{"formula": "tungstenite (WS₂)", "sg": "P6₃/mmc", "case": "+1% uniaxial strain along [11-20]", "xc": "GFN1-xTB (tight binding)", "remark": "doubtful: it relaxed to a cell whose proportions differ from the given one's by over 8%", "atomic volume [Å^3/atom]": 17.2, "lab value": "unstrained WS2 (P63/mmc): volume = 17.68 Å³/atom (diffraction)"}
{"formula": "BaNiO₃", "sg": "P6₃mc", "case": "-1.5% uniaxial strain along [11-20]", "xc": "PET-OMat-S (machine-learned potential)", "atomic volume [Å^3/atom]": 13.5, "lab value": "unstrained BaNiO3 (P63mc): volume = 13.20 Å³/atom (diffraction)"}
{"formula": "CsNaOsO₄", "sg": "I-4", "xc": "GGA-PBEsol", "bulk elastic modulus [GPa]": 16}
{"formula": "Y₂S₃", "sg": "P-3m1", "xc": "GW (G0W0@r2SCAN)", "calculated min. direct gap [eV]": 3.357, "lab value": "Y2S3 (monoclinic, P21/m): band gap = 2.58 eV"}
{"formula": "Ba2MnZn2P2O2", "sg": "I4/mmm", "xc": "optB88-vdW", "remark": "doubtful: it includes the strain energy of another functional's geometry", "heat of formation [eV/atom]": -1.46}
{"formula": "CdCN₂", "sg": "R-3m", "case": "+1% biaxial strain in the (0001) plane, other dimensions held", "xc": "DFT-LDA", "one-third of the trace of the high-frequency dielectric tensor": 4.580, "isotropically averaged refractive index n(λ → ∞)": 2.140, "extraordinary minus ordinary refractive index": 0.725}
{"formula": "Co₃Ga₂Ge", "sg": "Cmmm", "xc": "PET-OMat-S (machine-learned potential)", "heat of formation [eV/atom]": -0.20}
{"formula": "Zr₂LiAu", "sg": "P4/mmm", "case": "on the lattice of Zr2PdAu", "xc": "GGA-PBEsol", "avg. NN distance rNN [Å]": 2.927, "average Li-site bond length (12 nearest neighbors) [Å]": 2.959}
{"formula": "MgLuAlO₄", "sg": "Imma", "case": "+1% uniaxial strain along [010]", "xc": "DFT-LDA", "calculated Eg [eV]": 2.99}
{"formula": "SrZnO₂", "sg": "P3₁21", "xc": "HSE", "calculated min. direct gap [eV]": 3.865, "directionally averaged hole effective mass (harmonic mean) [m_e]": 2.524, "lab value": "SrZnO2 (Pnma): band gap = 3.95 eV (nanostructure, optical absorption edge)"}
{"formula": "Sc2CuAgSn2S6", "sg": "Cm", "xc": "HSE", "calculated Eg [eV]": 1.46}
{"formula": "Cu₂ZnI₄", "sg": "I-42m", "case": "-1% uniaxial strain along [100]", "xc": "GFN1-xTB (tight binding)", "atomic volume [Å^3/atom]": 32.7}
{"formula": "Cr2FeAl", "sg": "Pmmm", "case": "+2.4% biaxial strain in the (001) plane, other dimensions held", "xc": "PBEsol+DMFT", "largest persistent d-electron local moment in the paramagnet [Bohr magnetons]": 0.736, "largest instantaneous d-shell magnetic moment [Bohr magnetons]": 2.149, "quasiparticle mass enhancement 1/Z": 1.784}
{"formula": "CdMg₃S₂Te₂", "sg": "Pm", "xc": "r²SCAN", "remark": "without LO-TO splitting", "highest phonon wavenumber at q = 0 (without LO–TO splitting) [1/cm]": 348}
{"formula": "VClBr₃", "sg": "Pmn2₁", "case": "at 3 GPa", "xc": "HSE06+D3(BJ)", "calculated Eg [eV]": 1.77}
{"formula": "Pd₂Au₂Al", "sg": "I4/mmm", "xc": "r²SCAN", "ρph(300 K) in the ab plane [μΩ cm]": 6.317, "phonon-limited electrical resistivity ρc at 300 K [μΩ cm]": 6.907, "e-ph coupling constant": 0.240, "electron mean free path at 300 K [nm]": 19.98}
{"formula": "In₃Al₂P₃As₂", "sg": "R3m", "xc": "r2SCAN+D3(BJ)", "conduction-band effective mass [m_e]": 0.11}
{"formula": "K₆Ag₂IBr₃", "sg": "C2", "xc": "HISS", "remark": "doubtful", "conduction-band effective mass [m_e]": 0.70}
{"formula": "InGa2Al3Sb6", "sg": "P3m1", "case": "at 1 GPa", "xc": "MACE-MPA-0 (machine-learned potential)", "lowest zone-centre optic mode frequency (negative when imaginary) [1/cm]": 27.73}
{"formula": "TiWSi", "sg": "P4/nmm", "xc": "HSE", "remark": "without LO-TO splitting", "highest phonon wavenumber at q = 0 (without LO–TO splitting) [1/cm]": 410}
{"formula": "Ca₆Se₃S₂", "sg": "C2/m", "xc": "GGA-PBEsol", "heat of formation [eV/atom]": -1.88}
{"formula": "Ni₃AuSn₂", "sg": "P-3m1", "xc": "r²SCAN", "heat of formation [eV/atom]": -0.06}
{"formula": "BaSnF₄", "sg": "Amm2", "case": "on the lattice of BaGeF4", "xc": "SG4", "lowest zone-centre optic mode frequency (negative when imaginary) [1/cm]": 88.44, "one-third of the trace of the high-frequency dielectric tensor": 2.874, "isotropically averaged refractive index n(λ → ∞)": 1.695}
{"formula": "AgCuAl₂S₂Te₂", "sg": "C2", "xc": "HISS", "calculated Eg [eV]": 2.33}
{"formula": "KNa₂TlBr₂Cl₂", "sg": "P2/m", "xc": "HSE03", "bulk elastic modulus [GPa]": 19}
{"formula": "CrB-type VB", "sg": "Cmcm", "case": "-0.8% uniaxial strain along [010]", "xc": "HISS", "atomic volume [Å^3/atom]": 8.6, "lab value": "unstrained VB (Cmcm): volume = 9.43 Å³/atom (diffraction)"}
{"formula": "HRhS2", "sg": "Pmn21", "case": "+2% biaxial strain in the (010) plane", "xc": "r2SCAN+D3(BJ)", "lowest zone-centre optic mode frequency (negative when imaginary) [1/cm]": 97.39}
{"formula": "Y₂ScAl₆", "sg": "P6/mmm", "xc": "HSE", "lowest zone-centre optic mode frequency (negative when imaginary) [1/cm]": 138.2}
{"formula": "ScHfZnCd", "sg": "P4mm", "xc": "MS0", "atomic volume [Å^3/atom]": 19.5}
{"formula": "SrCuO2", "sg": "Cmcm", "xc": "PBEsol+DMFT", "largest persistent d-electron local moment in the paramagnet [Bohr magnetons]": 0.928, "largest instantaneous d-shell magnetic moment [Bohr magnetons]": 0.973}
{"formula": "ScInO₃", "sg": "Pmn2₁", "xc": "r²SCAN", "remark": "doubtful: the cell and its end members may not have kept one structure", "mixing enthalpy with respect to Pnma Sc₂O₃ and Pnma In₂O₃ [meV per atom]": 19.86}
{"formula": "CdV₂O₆", "sg": "C2/m", "xc": "DD-RSH-CAM", "calculated min. direct gap [eV]": 5.606}